DFT results

[r2SCAN meta-GGA] NbTiSb (space group I4/mmm, no. 139) (remark: without LO-TO splitting): top zone-centre optical mode = 260 cm^-1
[HISS] InGa5BAs7 (space group R3m), -3% uniaxial strain along [0001]: volume = 21.5 Å³ per atom
[SevenNet-0 (machine-learned potential)] Hg6CdS7 (space group R3m, no. 160): wavenumber of the lowest-lying optical phonon at the Brillouin zone centre (negative if imaginary) = 11.34 cm^-1
[r²SCAN+SOC] PdCs2ClBr3 (space group Amm2, no. 38): volume = 41.4 Å³ per atom
[r²SCAN+D3(BJ)] thortveitite-type In2Ge2O7 (space group C2/m) (remark: without LO-TO splitting): top zone-centre optical mode = 1026 cm^-1
[PET-OMat-S+D3(BJ) (machine-learned potential)] Al2SbAs (space group P-4m2, no. 115): volume = 25.8 Å³ per atom
[WC] AlK2F5 (space group P4/mmm, no. 123): volume = 16.3 Å³ per atom [experiment: volume 16.45 Å³/atom (diffraction)]
[DFT (PBEsol)] ZnV2O6 (space group C2), +5.4% shear strain between [010] and [001]: average nearest-neighbor distance = 1.733 Å, min. Zn–1NN distance = 1.907 Å